[vdW-DF2] delta-gallium(II) selenide, 2D sheet, 4-layer stack (remark: doubtful): electron affinity = 4.3 eV; vs experiment: GaSe (phase not stated): electron affinity = 3.35 eV
[PBE+D3(BJ)] trigonal Sn2S2SeTe (P3m1, trigonal), aluminum dopant on a tin site (next to 3 S and 3 Se), 1 out of 8: lattice parameter a = 3.756 Å, cell parameter along the c axis = 11.88 Å, mean distance between the dopant and its 6 nearest neighbours = 2.544 Å, change in cell volume per atom = -3.350 %
[r²SCAN] hexagonal MnSb (manganese monoantimonide) (P6_3/mmc, hexagonal), (11-20) facet, 6.0 Å thick film: theoretical E_gap = 0.0 eV
[GGA-PBE] tetragonal Co2B (dicobalt boride) (I4/mcm, tetragonal): V/N = 9 Å3/atom; vs experiment: volume = 8.85 Å³/atom (diffraction)
[DFT-LDA] D022 TaPd3 (I4/mmm), (100) surface, 3.9 Å film (remark: doubtful: it includes the strain energy of another functional's geometry): surface energy per unit area = 2.5 J/m^2
[GGA-PBEsol] tetragonal RuNiAl2 (P4/mmm, tetragonal): density of states within about 0.2 eV of the Fermi energy = 0.346 states/eV per atom, mean Fermi speed = 5.357 10⁵ m/s
[GGA-PBEsol] monoclinic HfZrTiNi3Sn3 (Cm, monoclinic): formation energy = -0.6 eV/atom
[WC] SrCu2O3 (Cmmm), (100) surface, 9.8 Å film (remark: doubtful: it includes the strain energy of another functional's geometry): surface energy per unit area = 1.1 J/m^2